First-principles data

* NbRuIrCo [Pmmm], -0.8% biaxial strain in the (001) plane: rMS-RPBEl mean atomic volume 13.6 Å^3/atom
* orthorhombic SnCl$_3$Br [Pmn2$_1$, No. 31], at 3 GPa: rVV10 mean atomic volume 26.7 Å^3/atom
* TaN [P-62m], at 2 GPa: HSE06 mean atomic volume 11.2 Å^3/atom [measured: TaN (P-62m) at ambient pressure: volume 11.34 Å³/atom (diffraction)]
* GaS [R-3m], -1% uniaxial strain along [0001]: rev-vdW-DF2 mean atomic volume 21.7 Å^3/atom [measured: unstrained GaS (P63/mmc): volume 21.57 Å³/atom (diffraction)]
* Zr4AgAl3 [Pmmm]: LDA mean atomic volume 18.4 Å^3/atom
* Ag2NiO2 [R-3m]: r2SCAN mean atomic volume 11.8 Å^3/atom [measured: volume 11.82 Å³/atom (diffraction)]
* rhombohedral RbCO$_3$ [R$\bar{3}$c, No. 167], -1.2% biaxial strain in the (11-20) plane: r2SCAN mean atomic volume 19.9 Å^3/atom [measured: unstrained RbCO3 (P21/c): volume 15.37 Å³/atom (diffraction)]
* tetragonal Hg$_3$SSe$_2$ [I$\bar{4}$m2, No. 119]: r2SCAN mean atomic volume 28.3 Å^3/atom
* tetragonal PtSrBa [I4mm, No. 107]: HISS mean atomic volume 37.0 Å^3/atom
* hexagonal Cu$_5$Pd [P$\bar{6}$2m, No. 189]: HSE03 mean atomic volume 12.6 Å^3/atom
* tetragonal InPS$_4$ [I$\bar{4}$, No. 82], +0.5% uniaxial strain along [001]: LDA mean atomic volume 22.5 Å^3/atom [measured: unstrained InPS4 (I-4): volume 23.87 Å³/atom (diffraction)]
* T-yttrium niobate, +1.5% uniaxial strain along [001]: PBEsol mean atomic volume 12.2 Å^3/atom [measured: unstrained YNbO4 (C2/c): volume 12.36 Å³/atom (diffraction)]
* trigonal VNb$_3$P$_4$ [P3m1, No. 156]: HISS mean atomic volume 15.1 Å^3/atom
* TiTaGe [I4/mmm]: HSE12s mean atomic volume 16.9 Å^3/atom
* trigonal Ba$_3$OSe$_2$ [P$\bar{3}$m1, No. 164]: OFR2 mean atomic volume 29.6 Å^3/atom
* hexagonal In$_3$Ni$_2$Zr [P6/mmm, No. 191]: PET-OMat-S (machine-learned potential) mean atomic volume 18.8 Å^3/atom
* Y2HfTi3Ir4 [C222], -0.8% uniaxial strain along [100]: PET-OMAD-S (machine-learned potential) mean atomic volume 19.3 Å^3/atom
* cubic LiK$_2$Sb [F$\bar{4}$3m, No. 216]: r2SCAN+D3(BJ) mean atomic volume 29.2 Å^3/atom
* rhombohedral Sn$_2$Ge$_2$SSe$_3$ [R3m, No. 160], +1.5% uniaxial strain along [11-20]: HSE06 mean atomic volume 25.0 Å^3/atom
* tetragonal lithium strontium orthosilicate [I$\bar{4}$2m, No. 121]: PBEsol mean atomic volume 11.0 Å^3/atom
* triclinic ZrHfCa$_2$Ge$_2$O$_{10}$ [P$\bar{1}$, No. 2]: PBEsol (remark: doubtful: the cell's symmetry or starting geometry may have kept it from a lower structure) mean atomic volume 13.2 Å^3/atom
* tetragonal GaCo$_2$Sc$_3$ [P4/mmm, No. 123]: r2SCAN mean atomic volume 16.7 Å^3/atom
* hexagonal NaIF$_2$ [P6$_3$/mmc, No. 194]: TM mean atomic volume 20.4 Å^3/atom
* MgSe [P42/mnm]: CHGNet 0.3.0 (machine-learned potential) (remark: doubtful: the cell's symmetry or starting geometry may have kept it from a lower structure) mean atomic volume 28.0 Å^3/atom